Calculated properties

Compound & Space group & Case & Theory & Remark & Highest Γ-point phonon frequency [1/cm] & experiment \\
\hline
Sc4As3S & Cmmm & -1% biaxial strain in the (001) plane & r2SCAN meta-GGA & without LO-TO splitting & 294 & - \\
rhombohedral MoS2 & - & applied [1-100]–[0001] shear of +3.6% & GFN1-xTB (tight binding) & doubtful: it relaxed to a cell whose proportions differ from the given one's by over 8%; without LO-TO splitting & 403 & unstrained MoS2 (P63/mmc): highest zone-centre phonon = 470 cm⁻¹ (300 K, infrared reflectivity) \\
tetragonal Ge1 Mn2 Te4 & I-42m, No. 121 & - & SevenNet-l3i5 (machine-learned potential) & doubtful: it relaxed to a cell whose proportions differ from the given one's by over 8%; without LO-TO splitting & 221 & - \\
monoclinic Al2 Ta1 Ti1 & P2/m, No. 10 & - & PET-MAD-S 1.6 (machine-learned potential) & without LO-TO splitting & 341 & - \\
hexagonal MoP & - & +2% (11-20) biaxial strain, out-of-plane dimension fixed & HSE06 hybrid DFT & without LO-TO splitting & 400 & unstrained MoP (P-6m2): highest zone-centre phonon = 409 cm⁻¹ (single crystal, Raman at room temperature) \\
tetragonal ordered Sn0.3Si0.7 & I-4m2, No. 119 & +1.5% [110] uniaxial strain & r2SCAN meta-GGA & without LO-TO splitting & 460 & - \\
RuCu2Al & F-43m & - & r2SCAN meta-GGA & without LO-TO splitting & 315 & - \\
MoSi2-type Ti2Zn & - & - & DFT (PBEsol) & without LO-TO splitting & 281 & - \\